DFT results

Crystal & Symmetry & System & Theory & Volume [Å³/atom] & experiment \\
\hline
ordered Zn₀.₂Cd₀.₂Hg₀.₆S₀.₄Te₀.₆ & Pm & under biaxial strain of +1% in the (001) plane & SOGGA & 29.2 & - \\
UO3 & Pm-3m & - & SevenNet-0 (machine-learned potential) & 18.0 & volume 17.82 Å³/atom (diffraction) \\
Mg2Pd & Fm-3m & - & GGA-PBEsol & 20.3 & - \\
HfVO₄ & I4₁md & - & MACE-MPA-0 (machine-learned potential) & 11.6 & - \\